DFT results

Calculations on Al2InGa2P3As2 (Cm, no. 8) with PET-OMat-S (machine-learned potential) yield an atomic volume of 22.9 Å3/atom.

Calculations on BaSr2Zr2Nb2O12 (R3m) with SevenNet-l3i5 (machine-learned potential) yield an atomic volume of 14.8 Å3/atom.

With PBE, we obtain for Hf2TiSi3C6 (Cm) an atomic volume of 12.8 Å3/atom.

Calculations on BiSbSe3 (R3m) with PET-OMAD-S+D3(BJ) (machine-learned potential) yield an atomic volume of 25.7 Å3/atom.

With PBE, we obtain for TiTaSi4 (P2/c, no. 13) an atomic volume of 14.4 Å3/atom.

Calculations on scandium aluminate (ScAlO3) (C2/m, no. 12) with SevenNet-0 (machine-learned potential) yield an atomic volume of 11.6 Å3/atom. In the lab, ScAlO3 (Pnma) shows a volume of 9.30 Å³/atom (293 K, diffraction).

With MACE-MPA-0 (machine-learned potential), we obtain for K3Pb (Pm-3m) an atomic volume of 47.6 Å3/atom.

With PET-OMat-S (machine-learned potential), we obtain for Li2AgAlN2 (Pmn2_1, no. 31) an atomic volume of 10.7 Å3/atom.

With PET-OMat-S (machine-learned potential), we obtain for LaPt5 (P6/mmm) an atomic volume of 19.0 Å3/atom. When it is measured, the volume is 18.42 Å³/atom (diffraction).

Calculations on A15 Nb3In with PBEsol yield an atomic volume of 18.2 Å3/atom. In experiments on it, the volume is 18.64 Å³/atom (diffraction).

Calculations on alpha-LiSiNO with CHGNet 0.3.0 (machine-learned potential) yield an atomic volume of 10.0 Å3/atom.

With PET-OMat-S+D3(BJ) (machine-learned potential), we obtain for β-triniobium octabromide an atomic volume of 25.9 Å3/atom. Experiment gives it a volume of 25.64 Å³/atom (diffraction).

Calculations on Pt3Al (Pm-3m, no. 221) with MEAM (force field) yield an atomic volume of 14.5 Å3/atom.

Calculations on InB2AlP4 (Amm2) with PET-MAD-S 1.6 (machine-learned potential) yield an atomic volume of 16.8 Å3/atom.

Calculations on SrPbHfTiO6 (Pmmm, no. 47) with PBE yield an atomic volume of 13.3 Å3/atom.

With MACE-MPA-0 (machine-learned potential), we obtain for La4Hf2ZrO12 (R-3, no. 148) an atomic volume of 13.9 Å3/atom.

With PBE+D3(BJ), we obtain for HfZrTiSe6 (R3, no. 146) an atomic volume of 23.0 Å3/atom.

With SevenNet-l3i5 (machine-learned potential), we obtain for W3GeSi5 (Fmm2) an atomic volume of 14.0 Å3/atom.

Calculations on ZrBrCl (P4/nmm) with PBE yield an atomic volume of 23.2 Å3/atom.

Calculations on gallium phosphide (GaP) with LDA yield an atomic volume of 19.7 Å3/atom. When it is measured, the volume is 20.24 Å³/atom (diffraction).

With LDA, we obtain for α-quartz silica an atomic volume of 11.4 Å3/atom. When it is measured, the volume is 12.55 Å³/atom (diffraction).

Calculations on CoCuAl (F-43m) with PBE yield an atomic volume of 14.2 Å3/atom.

With rigid-ion Morse (force field), we obtain for ZrSi3O8 (Cmmm, no. 65) an atomic volume of 9.4 Å3/atom.

With LDA, we obtain for In3GaN4 (Pm, no. 6) an atomic volume of 14.2 Å3/atom.

Calculations on SnSiGe2O8 (P2, no. 3) with PBE+D3 yield an atomic volume of 9.8 Å3/atom.

With PET-OMat-S (machine-learned potential), we obtain for Na2MoO4 (Fd-3m) an atomic volume of 13.9 Å3/atom. As measured, it has a volume of 13.50 Å³/atom (298 K, diffraction).

With PET-OMat-S (machine-learned potential), we obtain for Mo3Ru3Co (R3m, no. 160) an atomic volume of 14.3 Å3/atom.

With PBEsol, we obtain for WMo2 (Fmmm) an atomic volume of 15.5 Å3/atom.

With PBEsol, we obtain for ZrTiSi2O8 (P-4m2) an atomic volume of 22.0 Å3/atom.

Calculations on YScPt2Bi2 (P-4m2, no. 115) with PBEsol yield an atomic volume of 23.4 Å3/atom.

With PET-MAD-S 1.6 (machine-learned potential), we obtain for delta-NbNi3 an atomic volume of 12.1 Å3/atom. In experiments on it, the volume is 12.44 Å³/atom (diffraction).

Calculations on As3P (R-3m, no. 166) with LDA yield an atomic volume of 19.4 Å3/atom.